formula; space group; case; functional; remark; result; experiment
CCuMn2; R-3m; -; PET-OMat-S (machine-learned potential); -; "polycrystalline shear modulus in the Voigt-Reuss-Hill approximation 69.36 GPa; aggregate Young's modulus Y (VRH) 178.4 GPa; C11 254.6 GPa; C12 71.31 GPa; C13 95.69 GPa; C33 219.0 GPa"; -
Cr2B; I4/mcm; +1% uniaxial strain along [001]; SevenNet-0 (machine-learned potential); -; "E_strained − E_unstrained 0.719 meV/atom; tension-positive uniaxial stress 2.396 GPa"; -
AlGa6PSb6; Imm2; -; DFT-LDA; doubtful: the gap is so narrow that the bands may be crossed or inverted; theoretical E_g^dir 0.086 eV; -
AsGeZr3; Cmcm; -; r2SCAN+D3(BJ); -; formation energy from the elements -0.91 eV atom⁻¹; -
CO2 (carbon dioxide); P42/mnm; -; HSE06+D3; doubtful: two programs disagree under rVV10; V/N 15.1 Å³ per atom; CO2 (Pa-3): volume = 14.82 Å³/atom (150 K, diffraction)
spinel silicon nitride; -; uniaxially strained by -1.6% along [110]; HSE06+BSE; -; BSE refractive index at 589 nm 2.258; unstrained Si3N4 (phase not stated): refractive index = 2 (at 500 nm)
ordered MgSe0.5Te0.5; Cm; Cm ordering; DFT (PBEsol); -; "reciprocal of the direction-averaged inverse hole effective mass 0.532 mₑ; total energy with respect to the P3m1-ordered phase -3.245 meV/atom"; -
CuTa5; P4/mmm; -; hybrid DFT (HSE06); -; theoretical E_gap 0.00 eV; -
Fe4Hf3V; P4/mmm; -; SevenNet-l3i5 (machine-learned potential); -; "polycrystalline shear modulus in the Voigt-Reuss-Hill approximation 28.72 GPa; aggregate Young's modulus Y (VRH) 82.17 GPa; C11 266.7 GPa; C12 148.3 GPa; C13 161.9 GPa; C33 301.2 GPa"; -
CF4 (carbon tetrafluoride); Cmc21; -; HSE06+D3; -; theoretical E_g^dir 11.73 eV; -
Al2Cu4Y; I4/mmm; (001) biaxial strain, ε = -3.6%; DFT (PBEsol); -; V/N 13.8 Å³ per atom; -
CoFeMnNi; I-4m2; -; DFT (PBEsol); -; total magnetic moment per atom 1.00 μ_B/atom; CoFeMnNi (fcc, Fm-3m): saturation moment per atom = 0.19 μB (as-cast, not at 0 K)